First-principles data

According to PBEsol, CdSe in Fm-3m, no. 225 has a lattice constant a of 5.621 Å, a density of 7.160 g/cm³, a mean distance to the nearest neighbour of 2.810 Å and a shortest distance between two atoms of 2.810 Å. In experiments on CdSe (P63mc), the density is 5.74 g/cm³ (300 K).

At the PBEsol level, Ni on the Ru site (site 2 of 2) in NbRu3 in P4/mmm, no. 123 (biaxial ε∥ = -1.6% on (001), doping level 1/24) shows a lattice constant a of 3.788 Å, a lattice constant c of 3.903 Å, a mean distance from the doped site to its 12 nearest neighbours of 2.687 Å and a change in volume per atom of -0.401 %.

According to PBEsol, WGeSi in I4mm has a lattice constant a of 3.257 Å and a lattice constant c of 8.013 Å.

At the PBE level, SrPtSi in P2_13, no. 198 shows a lattice constant a of 6.541 Å. Experimentally, SrPtSi (P213) has a = 6.499 Å (single crystal, 293 K, single-crystal X-ray diffraction).

At the r2SCAN level, Hg on the Ga site in In2GaAlSb4 in P1, no. 1 (1 out of 4) shows a lattice constant a of 4.497 Å, a lattice constant b of 7.786 Å, a lattice constant c of 7.823 Å, a mean distance from the doped site to its 4 nearest neighbours of 2.788 Å and a change in volume per atom of 0.870 %.

At the PBE+D3(BJ) level, Pb on the Al site in AlBNP in P3m1, no. 156 (1 out of 9) shows a lattice constant a of 3.190 Å, a lattice constant c of 6.425 Å, a mean distance from the doped site to its 3 nearest neighbours of 2.070 Å and a change in volume per atom of 1.143 %.

At the PBEsol level, W3Mo in P21/m shows a lattice constant a of 5.225 Å, a lattice constant b of 4.450 Å, a lattice constant c of 5.462 Å, a density of 17.20 g/cm³, a mean distance to the nearest neighbour of 2.725 Å and a β of the conventional cell of 100.0 °.

At the r2SCAN level, TaCrAlC in P-3m1 shows a lattice constant a of 2.979 Å and a lattice constant c of 13.20 Å.

At the PBEsol level, fluorite-type SrCl2 in Fm-3m shows a lattice constant a of 6.916 Å, a density of 3.182 g/cm³, a mean distance to the nearest neighbour of 2.995 Å and a mean distance from Sr to its 8 nearest neighbours of 2.995 Å. Measurements on SrCl2 (Fm-3m) find a = 6.99 Å (CaF2 type) and a density of 3.052 g/cm³ (cubic, 298 K).

At the PBE level, Sb on the Te site (site 5 of 5) in Cd5HgSTe5 in P3m1, no. 156 (1 out of 15) shows a lattice constant a of 4.597 Å, a lattice constant c of 22.70 Å, a mean distance from the doped site to its 4 nearest neighbours of 2.796 Å and a change in volume per atom of -0.235 %.

At the PBEsol level, a slab cut parallel to the (10-10) plane of AlAs (thickness t ≈ 14 Å) shows a lattice constant a of 4.011 Å, a lattice constant b of 6.591 Å, a mean distance to the nearest neighbour of 2.432 Å and a height between the outermost atoms of 12.07 Å.

According to PBE+D3(BJ), P on the S site (site 3 of 3) in TaMoS3Se in P3m1, no. 156 (1 out of 12) has a lattice constant a of 3.263 Å, a lattice constant c of 12.09 Å, a mean distance from the doped site to its 3 nearest neighbours of 2.456 Å and a change in volume per atom of -0.261 %.

At the PBEsol level, Al substituting for Hg (next to 3 Se and 1 Te) in Hg5SSe2Te2 in Cm (1 in 15) shows a lattice constant a of 7.629 Å, a lattice constant b of 4.401 Å, a lattice constant c of 18.07 Å, a mean distance from the doped site to its 4 nearest neighbours of 2.511 Å and a change in volume per atom of -0.817 %.

According to PBE, normal spinel Zn2SnO4 has a lattice constant a of 8.769 Å. When it is measured, a = 8.7 Å (spinel, inverse spinel).

At the r2SCAN level, Sc on the Ta site in Ta2VC3 in I4/mmm, no. 139 (with 10% scandium) shows a lattice constant a of 3.106 Å, a lattice constant c of 13.23 Å, a mean distance from the doped site to its 6 nearest neighbours of 2.239 Å and a change in volume per atom of 0.528 %.

At the rev-vdW-DF2 level, WTiSe2Te2 in P3m1, no. 156 shows a lattice constant a of 3.492 Å and a lattice constant c of 13.43 Å.

At the r2SCAN level, InGaZnO4 in R3m, no. 160 shows a lattice constant a of 3.311 Å and a lattice constant c of 25.76 Å.

At the PBE level, Sn on the Ga site in a sheet of GaS (1 out of 18) shows a lattice constant a of 3.678 Å, a height between the outermost atoms of 4.885 Å, a mean distance from the doped site to its 4 nearest neighbours of 2.636 Å and a change in area per atom of 1.796 %.

According to rev-vdW-DF2, GaSBr in Pmmn has a lattice constant a of 3.553 Å, a lattice constant b of 5.085 Å, a lattice constant c of 7.638 Å, a density of 4.372 g/cm³, a mean distance to the nearest neighbour of 2.460 Å and a mean spacing of the layers of 7.638 Å.

At the PBE level, Au substituting for Pb in rock-salt PbSe in Fm-3m (1 in 16) shows a lattice constant a of 6.169 Å, a mean distance from the doped site to its 6 nearest neighbours of 2.931 Å and a change in volume per atom of -2.077 %.

According to LDA, S on the N site (next to 3 Mo and 3 Ti) in TiMo3N4 in P-3m1, no. 164 (with 6.25% sulfur) has a lattice constant a of 2.844 Å, a lattice constant c of 11.25 Å, a mean distance from the doped site to its 6 nearest neighbours of 2.268 Å and a change in volume per atom of 2.771 %.

At the PBE level, Si on the As site (site 4 of 4) in Ga2NAs in Cm, no. 8 (with 25% silicon) shows a lattice constant a of 13.12 Å, a lattice constant b of 3.500 Å, a lattice constant c of 12.78 Å, a mean distance from the doped site to its 4 nearest neighbours of 2.417 Å and a change in volume per atom of -1.760 %.

According to r2SCAN, N on the O site (2-fold site) in kalsilite (KAlSiO4) in P6_3, no. 173 (with 4.17% nitrogen) has a lattice constant a of 5.155 Å, a lattice constant c of 8.834 Å, a mean distance from the doped site to its 2 nearest neighbours of 1.760 Å and a change in volume per atom of 0.753 %.

At the PBEsol level, sulvanite-type Cu3TaS4 in P-43m shows a lattice constant a of 5.436 Å. Measurements on it find a = 5.514 Å (powder).